Calculated properties

When SnSi2C3 in P3m1 is calculated with r²SCAN+rVV10, the formation energy is 0.55 eV/atom.

When nickel oxide in P4_2/mmc (uniaxial strain ∥ [100]: +2%, transverse dimensions constant) is calculated with rigid-ion Morse (force field), the strain energy Es is 3.877 meV atom⁻¹ and the tension-positive uniaxial stress is 5.154 GPa.

When MgLa2BiO6 in R-3 is calculated with r2SCAN, the near-Fermi-level density of states (DOS, window half-width ≈ 0.2 eV) is 0.434 states/eV per atom.

When BaPbZr2O6 in Pmm2 ((010) in-plane biaxial strain of +3%) is calculated with vdW-DF-cx, the theoretical smallest valence-to-conduction band gap at the same k-point is 3.538 eV.

We ran LDA on Ge8Si7C in Cm (under an applied pressure of 2 GPa) and found that its cell volume per atom is 19.0 Å³ per atom.

We ran PBE+D3 on Sr2CaF6 in Immm ((001) in-plane biaxial strain of +1.2%) and found that its strain energy Es is 1.845 meV atom⁻¹ and its half-trace of the in-plane stress tensor (compression negative) is 1.567 GPa.

When rock-salt InN in Fm-3m (on the lattice of ZrN) is calculated with PET-OMat-S (machine-learned potential) (remark: without LO-TO splitting), the highest optical phonon frequency at Γ is 325 1/cm. Experimentally, InN (F-43m) has a highest zone-centre phonon of 457 cm⁻¹ (film, Raman scattering).

When HfZrN2 in P-6m2 is calculated with PBE, the near-Fermi-level density of states (DOS, window half-width ≈ 0.2 eV) is 0.271 states/eV per atom and the average Fermi velocity is 4.711 10⁵ m/s.

When GaBNP in P3m1 is calculated with rev-vdW-DF2, the cell volume per atom is 13.0 Å³ per atom.

When IrRhCu6 in P-6m2 (at 4 GPa) is calculated with PBE, the cell volume per atom is 12.4 Å³ per atom.

We ran BLYP on lead scandium niobate in P4/mmm (remark: doubtful: it includes the strain energy of another functional's geometry) and found that its formation energy is -2.34 eV/atom.

We ran GLLB-SC on wurtzite GaP in P63mc and found that its directional harmonic mean hole mass ⟨1/mh*⟩⁻¹ is 0.300 m₀. In experiments on GaP (F-43m), the hole mass is 0.6 m_e (single value).